We ran r2SCAN+rVV10 on WSSe [P-6m2] and found that its calculated band-gap energy is 0.9 eV. As measured, WSSe (P3m1) has an optical gap of 1.9 eV (film, 1 layer, 0 K, photoluminescence).
We ran DFT-PBEsol on the tantalum rhenium silicide TaReSi [Ima2] (ε_biax = +1% in the (100) plane) and found that its average volume per atom is 15 Å³ per atom.
We ran DFT-r2SCAN on rutile hafnium dioxide [P42/mnm] (TiO2 (rutile) type input geometry) and found that its average volume per atom is 12 Å³ per atom. When HfO2 (P21/c) is measured, the volume is 11.53 Å³/atom (diffraction).
We ran DFT-PBE on the ruthenium nickel germanide RuNiGe2 [P21] ((010) in-plane biaxial strain of +1.5%, no out-of-plane cell relaxation) and found that its total DOS at the Fermi energy is 0.157 states/eV per atom, its strain energy per atom is 6.358 meV atom⁻¹ and its half-trace of the in-plane stress tensor (compression negative) is 4.651 GPa.
We ran MACE-MPA-0 (machine-learned potential) on SiGe [P63/mmc] and found that its bulk modulus B_0 is 77 GPa.
When W2V2S5Te3 [Cm] (ε_biax = -2.4% in the (100) plane) is calculated with rev-vdW-DF2 (remark: doubtful), the D(E) averaged from about 0.4 eV below to about 0.4 eV above E_F is 0.498 states/eV per atom.
When wurtzite CdTe [P63mc] (+0.8% biaxial strain in the (0001) plane) is calculated with WC (remark: without LO-TO splitting), the highest Γ-point phonon frequency is 150 cm-1. When unstrained CdTe (F-43m) is measured, the highest zone-centre phonon is 141 cm⁻¹ (Raman scattering).
We ran DFT-PBEsol on the cesium potassium bromide CsKBr2 [P-3m1] (ε_biax = +0.75% in the (0001) plane) and found that its ε_s is 6.
We ran PBE+U on the iron vanadium chromium oxide FeVCrO4 [Imma] and found that its average volume per atom is 11 Å³ per atom.
We ran WC on the indium gallium aluminum nitride In2GaAlN4 [Cm] and found that its calculated band-gap energy is 0.7 eV.
When the manganese platinum fluoride MnPtF6 [R-3] is calculated with HSEsol (remark: not the ground state), the calculated band-gap energy is 2.1 eV.
When Co2PF [R-3m] is calculated with PET-OMAD-S (machine-learned potential) (remark: without LO-TO splitting), the highest Γ-point phonon frequency is 497 cm-1.
When the barium tin lead oxide Ba2SnPbO6 [I4/mmm] is calculated with DFT-PBEsol, the calculated band-gap energy is 0.0 eV.
We ran DFT-PBEsol on CuAu-ordered CuInS2 [P-4m2] (+1% uniaxial strain along [100]) and found that its average volume per atom is 21 Å³ per atom. In experiments on unstrained CuInS2 (I-42d), the volume is 21.04 Å³/atom (diffraction).
We ran PET-MAD-S 1.6 (machine-learned potential) on Ga4BAs2Sb3 [R3m] and found that its average volume per atom is 24 Å³ per atom.
When CdHgSeTe [P3m1] is calculated with PBE+D3(BJ), the average volume per atom is 32 Å³ per atom.
When TiTaAg2 [P2/m] is calculated with DFT-PBE, the average volume per atom is 18 Å³ per atom.
We ran LAK on Ta6CN2 [P312] (+2.4% [0001] uniaxial strain) and found that its calculated band-gap energy is 0.0 eV.
We ran CHGNet 0.3.0 (machine-learned potential) on Ag5Zn8 intermetallic [I-43m] (+1.5% [111] uniaxial strain) and found that its average volume per atom is 16 Å³ per atom. Measurements on unstrained Ag5Zn8 (I-43m) find a volume of 15.62 Å³/atom (diffraction).
When the manganese nickel hydride MnNiH4 [Cmmm] is calculated with DFT-PBE, the formation energy is 0.1 eV per atom.
When the vanadium tungsten molybdenum selenide V2WMoSe8 [P-6m2] (cell parameters taken from V2WMoS8) is calculated with rev-vdW-DF2, the net magnetic moment μ is 0.1 μB per atom.
We ran rVV10 on ZrS3 [P21/m] (+2% biaxial strain in the (001) plane, other dimensions held) and found that its strain energy per atom is 7.529 meV atom⁻¹ and its half-trace of the in-plane stress tensor (compression negative) is 2.692 GPa.
When cobalt ferrite (CoFe2O4) [Fd-3m] is calculated with PBE+U, the highest spin moment of any atom is 4.330 μB.
When In2V2O3S3 [C2] (+0.8% biaxial strain in the (001) plane) is calculated with DFT-PBE, the D(E) averaged from about 0.2 eV below to about 0.2 eV above E_F is 0.412 states/eV per atom, the spin polarization P close to the Fermi level is 86.10 %, the highest spin moment of any atom is 1.384 μB, the strain energy per atom is 1.019 meV atom⁻¹ and the half-trace of the in-plane stress tensor (compression negative) is 1.211 GPa.
When Hf6NiSb2 [P-62m] (+1% biaxial strain in the (0001) plane, other dimensions held) is calculated with DFT-PBE, the D(E) averaged from about 0.2 eV below to about 0.2 eV above E_F is 0.552 states/eV per atom.
We ran DFT-PBE on TiPtS2Se2 [P2/m] (on the lattice of SnPtS2Se2) and found that its total DOS at the Fermi energy is 0.319 states/eV per atom.
We ran DFT (LDA) on the magnesium tin vanadium oxide MgSnV2O8 [Amm2] (remark: doubtful) and found that its conduction-band effective mass is 1.02 m₀.
We ran MACE-MPA-0 (machine-learned potential) on titania (TiO2) [P3221] and found that its average volume per atom is 20 Å³ per atom. As measured, TiO2 (P42/mnm) has a volume of 10.41 Å³/atom (diffraction).
When NiAs-type magnesium telluride [P63/mmc] is calculated with PBE+D4, the G_Hill is 23.54 GPa and the Young's modulus (Voigt–Reuss–Hill average) is 60.91 GPa.
When Cs3La3Si2Cl4 [Cc] is calculated with DFT-PBE, the formation energy is -1.2 eV per atom.
When FeB-type titanium monosilicide (-0.5% [010] uniaxial strain) is calculated with DFT-PBEsol, the min. optical phonon freq. at Γ (imag. as negative) is 170.3 cm-1.
When InGaN2 [R-3m] (at 4 GPa) is calculated with DFT-PBEsol, the average volume per atom is 11 Å³ per atom.